Simulation summary

With DFT-r2SCAN, we obtain for V4Rh4As3P (Pm, monoclinic) a V/N of 14 Å3/atom.

With MS1, we obtain for Zn2Ga2N2SO (Pm, monoclinic) an electron band mass of 0.14 m₀.

With r2SCAN+D3(BJ), we obtain for Bi2SbTe3 (P-3m1, trigonal) (-4.5% uniaxial strain along [0001]) a unit-cell parameter a of 4.439 angstrom, a lattice parameter c of 23.39 angstrom, a calculated density of 7.677 g cm⁻³, an average nearest-neighbor distance of 3.074 angstrom, a shortest Te–neighbor distance in the first coordination shell of 3.060 angstrom and a longest Te bond length in the first coordination shell of 3.247 angstrom.

Calculations on titanium digermanide (TiGe2) (Pnma, orthorhombic) (on the lattice of WGe2) with DFT-PBEsol (remark: doubtful: a control may not isolate what it is meant to, or may not be quite as described) yield a spectral reflectance at 589 nm of 53.23 %, an index of refraction at 589 nm of 3.729, a k at 589 nm of 3.087, an index of refraction at 193 nm of 1.283 and a k at 193 nm of 3.053.

With TM, we obtain for C16H12N2O8PtS4 (P-1, triclinic) a theoretical energy band gap of 1.0 eV.

With DFT-HSE06, we obtain for Y4CuAg2In (R-3m, rhombohedral) a N(E) within ~0.2 eV of EF of 0.472 states/eV per atom.

With DFT-r2SCAN, we obtain for Sn2SSeTe2 (P2, monoclinic) a strong-absorption onset (α = 10 μm⁻¹) of 1.222 eV, a spectral reflectance at 589 nm of 50.05 %, an index of refraction at 589 nm of 3.557, a k at 589 nm of 2.778, an index of refraction at 193 nm of 1.385 and a k at 193 nm of 1.903.

With PET-OMAD-S+D3(BJ) (machine-learned potential), we obtain for yttrium oxide chloride (YOCl) (R-3m, rhombohedral) an incompressibility of 51 GPa.

Calculations on Ge3SiC2 (P1, triclinic) (at 5 GPa) with rMS-RPBEl yield a theoretical energy band gap of 0.0 eV.

Calculations on GdAu2Li (Fm-3m, cubic) with DFT-r2SCAN yield a N(E) within ~0.2 eV of EF of 0.576 states/eV per atom, a Fermi velocity averaged over the Fermi surface of 6.464 10⁵ m/s, an electron spin polarization in an energy window around EF of 5.34 %, an elastic stiffness constant C11 of 90.04 GPa, an elastic stiffness constant C12 of 66.70 GPa and an elastic stiffness constant C44 of -12.70 GPa.

With r2SCAN+SOC, we obtain for Fe2O (P-3m1) a theoretical energy band gap of 0.0 eV.

Calculations on PbAl2HfO6 (Amm2) with TASK (remark: doubtful) yield a harmonic mean of the directional hole effective masses of 1.254 m₀.

Calculations on L12 TiIr3 (at 6 GPa) with WC yield a V/N of 14 Å3/atom. When TiIr3 (Pm-3m) at ambient pressure is measured, the volume is 14.21 Å³/atom (diffraction).

With SevenNet-0 (machine-learned potential), we obtain for red copper oxide (Cu2O) (Fm-3m, cubic) a V/N of 12 Å3/atom. Measurements on Cu2O (Pn-3m) find a volume of 12.96 Å³/atom (diffraction).

Calculations on GeMgSe2 (Cmc2_1, orthorhombic) with PET-OMat-S (machine-learned potential) yield a lowest Γ-point phonon frequency excluding acoustic modes (imaginary reported as negative) of 31.15 cm⁻¹.

Calculations on Si2CGe (Cmm2) (+3% uniaxial strain along [001]) with GFN1-xTB (tight binding) yield a N(E) within ~0.4 eV of EF of 0.060 states/eV per atom.

With MACE-MPA-0 (machine-learned potential), we obtain for Ta8V (I4/mmm, tetragonal) a polycrystalline shear modulus in the Voigt-Reuss-Hill approximation of 41.50 GPa, an E_VRH of 116.3 GPa, an elastic stiffness constant C11 of 254.2 GPa, an elastic stiffness constant C12 of 166.4 GPa, an elastic stiffness constant C13 of 169.8 GPa and an elastic stiffness constant C33 of 245.6 GPa.

With MS2, we obtain for HfTi2C (Cmmm, orthorhombic) (remark: doubtful: it includes the strain energy of another functional's geometry) a formation energy from the elements of -0.4 eV atom⁻¹.

Calculations on Ti4S2Te3Se3 (Pm, monoclinic) with DFT-HSE06 yield a theoretical minimum vertical band gap of 0.550 eV.

With MACE-MPA-0 (machine-learned potential), we obtain for Sn9Si7 (P3m1, trigonal) (-1.5% biaxial strain in the (0001) plane) a strain energy of 3.436 meV per atom and a mean in-plane stress σ∥ (positive = tensile) of -1.285 GPa.

With DFT-r2SCAN, we obtain for WAl2 (P6_422, hexagonal) (at 2 GPa) a unit-cell parameter a of 4.812 angstrom, a lattice parameter c of 6.733 angstrom, a calculated density of 8.774 g cm⁻³, an average nearest-neighbor distance of 2.636 angstrom, a shortest Al–neighbor distance in the first coordination shell of 2.636 angstrom and a longest Al bond length in the first coordination shell of 2.804 angstrom. In experiments on WAl2 (P6422) at ambient pressure, a = 4.742, c = 6.606 Å (X-ray diffraction).

Calculations on CuGaSi2O6 (R3, rhombohedral) with B3PW91 yield a theoretical minimum vertical band gap of 2.882 eV.

With DFT-r2SCAN, we obtain for pentaniobium trisilicide (Nb5Si3) (I4/mcm, tetragonal) a unit-cell parameter a of 6.586 angstrom, a lattice parameter c of 11.88 angstrom, a calculated density of 7.073 g cm⁻³, an average nearest-neighbor distance of 2.565 angstrom, a shortest Si–neighbor distance in the first coordination shell of 2.396 angstrom and a longest Si bond length in the first coordination shell of 2.971 angstrom. When it is measured, a = 10.08, c = 5.077 Å (β (T1)) and the density is 7.13 g/cm³ (α, X-ray).

Calculations on CoIrNiSi6 (P3m1, trigonal) with DFT (LDA) (remark: doubtful: it includes the strain energy of another functional's geometry) yield a formation energy from the elements of -0.5 eV atom⁻¹.

Calculations on C54H58Ge2 (P-1, triclinic) with MGGAC yield a theoretical minimum vertical band gap of 0.885 eV.

Calculations on NbW4Mo (C2/m, monoclinic) with DFT-PBEsol (remark: without LO-TO splitting) yield a top zone-centre optical mode of 272 cm⁻¹.

With M05-2X, we obtain for C4H5N2O3P (P2_1/c, monoclinic) (at 3 GPa) a theoretical minimum vertical band gap of 6.812 eV.

With DFT-PBEsol, we obtain for Ru4Cu2NiAl7 (C2/m, monoclinic) a mean distance d_avg of the 8 nearest atoms from the Cu site of 2.576 angstrom.

With DFT-PBEsol, we obtain for Li2TlGaSe4 (I-42m) a V/N of 25 Å3/atom.

With DFT-r2SCAN, we obtain for TaCo2Al5 (I4/mmm, tetragonal) (at 3 GPa) a V/N of 13 Å3/atom.

Calculations on Zr4AuHgC2 (P-6m2, hexagonal) with PET-OMAD-S (machine-learned potential) yield a V/N of 17 Å3/atom.

With DFT (LDA), we obtain for BaCrS2 (P4/nmm) a formation energy from the elements of -1.3 eV atom⁻¹.